First-principles data

DFT-PBE gives Ga₂PSb [Ima2, no. 46] an E_form of -0.2 eV atom⁻¹.
DFT-PBEsol gives Sc3InN4 [R-3m] an E_form of -1.5 eV atom⁻¹.
DFT-r2SCAN gives lanthanum zirconium oxide pyrochlore (+4.5% uniaxial strain along [001]) a volumetric mass density of 5.898 g/cc, an avg. NN distance rNN of 2.179 Å, a d_min(O–first shell) of 2.098 Å, a largest O–ligand distance in the first coordination shell of 2.358 Å and an avg. transverse strain εT of -1.212 %. When unstrained La2Zr2O7 (Fd-3m) is measured, the density is 6.05 g/cm³.
DFT-r2SCAN predicts that In₄Ga₃AlN₈ [P3m1, no. 156] (-1.5% biaxial strain in the (11-20) plane) has a V/N of 13 Å³ per atom.
MACE-MPA-0 (machine-learned potential) gives CoAgCu₃ [Imm2, no. 44] (-1.5% uniaxial strain along [010]) a V/N of 13 Å³ per atom.
DFT-PBEsol gives GaScO₃ [R3c, no. 161] (on the lattice of GaAlO3) an avg. NN distance rNN of 1.867 Å and an average distance from the Sc site to its 6 nearest neighbors of 2.035 Å.
DFT-r2SCAN gives α-molybdenum monoboride (-3.6% biaxial strain in the (110) plane) a DOS within ~0.2 eV of EF of 0.296 states/eV per atom, a strain energy per atom of 67.16 meV per atom and a mean in-plane normal stress in the tension-positive convention of -30.84 GPa.
DFT-PBE gives a sheet of TaS2 (remark: without LO-TO splitting) a highest phonon wavenumber at q = 0 (without LO–TO splitting) of 386 cm-1.
MACE-MPA-0 (machine-learned potential) predicts that Ba₃Ti₂SnO₉ [Amm2, no. 38] has an E_form of -2.9 eV atom⁻¹.
PBE+D3(BJ) gives alpha-titanium nitride bromide [Pmmn, no. 59] (-3% uniaxial strain along [001]) a V/N of 18 Å³ per atom. Experiment gives unstrained TiNBr (Pmmn) a volume of 18.26 Å³/atom (diffraction).
vdW-DF-C09 predicts that MgHgSe₂ [R3m, no. 160] (+1.6% biaxial strain in the (0001) plane, other dimensions held) has a calculated Eg^dir of 0.314 eV.
DFT-PBE gives MgCdCa₂O₄ [P3m1, no. 156] a V/N of 15 Å³ per atom.
RPBE gives rock salt titanium(III) nitride (+2% biaxial strain in the (001) plane) a DOS within ~0.2 eV of EF of 0.460 states/eV per atom, a Fermi velocity averaged over the Fermi surface of 6.594 10⁵ m/s, a strain energy per atom of 13.99 meV per atom and a mean in-plane normal stress in the tension-positive convention of 10.55 GPa.
DFT-PBEsol predicts that TiV₃O₈ [P2/m, no. 10] (+0.5% biaxial strain in the (001) plane) has a magnetization M of 0.2 μB/atom.
rev-vdW-DF2 gives SnGe₃Se₄ [Pm, no. 6] (+1% uniaxial strain along [100]) a unit cell dimension a of 4.481 Å, a cell parameter along the b axis of 3.941 Å, a c of 11.16 Å, a volumetric mass density of 5.498 g/cc, an avg. NN distance rNN of 2.616 Å and a d_min(Sn–first shell) of 2.783 Å.
PET-OMat-S (machine-learned potential) predicts that Mn₃Co₂Ni [P4/mmm, no. 123] (-1.6% biaxial strain in the (001) plane) has a V/N of 12 Å³ per atom.
DFT-PBEsol predicts that wurtzite InAs [P63mc] has a V/N of 28 Å³ per atom. Measurements on InAs (F-43m) find a volume of 27.79 Å³/atom (diffraction).
TPSS predicts that Zr₃Si₃N₈ [R3, no. 146] (-3% biaxial strain in the (0001) plane) has a me* of 1.31 mₑ.
PET-MAD-S 1.6 (machine-learned potential) predicts that Sc₅N₄P [I4/m, no. 87] (+1.5% biaxial strain in the (001) plane) has a V/N of 13 Å³ per atom.
DFT-PBEsol gives rutile GeO2 [P42/mnm] a compression modulus of 229 GPa. As measured, it has a bulk modulus of 258 GPa (rutile, K' fixed at 7).
GFN1-xTB (tight binding) predicts that PbGe₉ [Imm2, no. 44] (-4.5% uniaxial strain along [100]) has a V/N of 25 Å³ per atom.
DFT-PBE predicts that 2H-zinc monosulfide (+1.5% uniaxial strain along [1-100]) has an avg. transverse strain εT of -0.416 %.
DFT-PBEsol gives Ni₂PCl [P3m1, no. 156] a DOS within ~0.2 eV of EF of 0.926 states/eV per atom, a Fermi velocity averaged over the Fermi surface of 1.392 10⁵ m/s, a spin polarization P close to the Fermi level of -44.33 % and a largest on-site spin moment of 0.405 Bohr magnetons.
MEAM (force field) predicts that Fe7Co4Ni3 [P4/mmm] (at 8 GPa) has a V/N of 11 Å³ per atom.